{"compound": "orthorhombic Pb₃ZrTi₂O₉", "space_group": "Cmmm", "method": "DFT-PBEsol", "volume [Å³ per atom]": 12.8}
{"compound": "GeP", "system": "free-standing 2D crystal", "method": "PW91", "ionization energy [eV]": 5.60}
{"compound": "Ba2PbSn3O9", "space_group": "P4/mmm", "system": "+1.2% shear strain between [100] and [001]", "method": "PET-MAD-S 1.6 (machine-learned potential)", "energy relative to the unstrained cell [meV/atom]": 0.597, "shear stress [GPa]": 1.129}
{"compound": "CuGeO2", "space_group": "Cmc21", "system": "-1% biaxial strain in the (001) plane", "method": "DFT-PBE", "volume [Å³ per atom]": 12.1}
{"compound": "monoclinic Al₄SeS₃", "space_group": "Pm", "method": "DFT-PBEsol", "electron effective mass [electron masses]": 0.96}
{"compound": "trigonal Hg₂SSe", "space_group": "P3m1", "system": "+1% biaxial strain in the (0001) plane", "method": "SevenNet-0 (machine-learned potential)", "energy relative to the unstrained cell [meV/atom]": 1.204, "mean in-plane stress, positive in tension [GPa]": 0.661}
{"compound": "hexagonal HfRuC", "space_group": "P-62m", "method": "DFT-PBE", "calculated band gap [eV]": 0.00}
{"compound": "rhombohedral CdCoC₂O₆", "space_group": "R-3", "method": "PBE+U", "volume [Å³ per atom]": 10.8}
{"compound": "pyrochlore In₂Ge₂O₇", "system": "+2.4% biaxial strain in the (001) plane", "method": "GLLB-SC", "remark": "doubtful", "hole mass (harmonic mean over directions) [m_e]": 1.048}
{"compound": "Pb4SSeTe2", "space_group": "C2/m", "system": "+0.75% uniaxial strain along [100]", "method": "GFN1-xTB (tight binding)", "volume [Å³ per atom]": 27.1}
{"compound": "InP", "space_group": "I4/mcm", "method": "PET-OMAD-S (machine-learned potential)", "lowest optical phonon at the zone centre (negative if imaginary) [cm⁻¹]": -156.2}
{"compound": "tetragonal SrCu₂Sb₂", "space_group": "P4/nmm", "system": "-0.5% biaxial strain in the (001) plane", "method": "rev-vdW-DF2", "density of states within about 0.2 eV of the Fermi level [states/eV per atom]": 0.313, "energy relative to the unstrained cell [meV/atom]": 0.147, "mean in-plane stress, positive in tension [GPa]": -0.379}
{"compound": "β-Sn", "space_group": "I4₁/amd", "system": "+1% biaxial strain in the (001) plane", "method": "DFT-r2SCAN", "density of states within about 0.2 eV of the Fermi level [states/eV per atom]": 0.469, "mean Fermi velocity [10⁵ m/s]": 13.04}
{"compound": "orthorhombic MgHg₃S₂Se₂", "space_group": "Amm2", "method": "DFT (LDA)", "remark": "doubtful: the gap is so narrow that the bands may be crossed or inverted", "calculated band gap [eV]": 0.14}
{"compound": "rock-salt LiH", "system": "+1% biaxial strain in the (001) plane", "method": "DFT-PBEsol", "lowest optical phonon at the zone centre (negative if imaginary) [cm⁻¹]": 589.0, "mean electronic relative permittivity": 4.678, "long-wavelength refractive index (mean over directions)": 2.163, "birefringence (extraordinary less ordinary index)": -0.025, "experiment": "unstrained LiH (Fm-3m): electronic permittivity = 3.61, refractive index = 1.9 (prism indices at 436-589 nm extrapolated to infinite wavelength)"}
{"compound": "NdCr2SiC", "space_group": "Cmcm", "method": "DFT-PBE", "formation energy [eV per atom]": -0.30}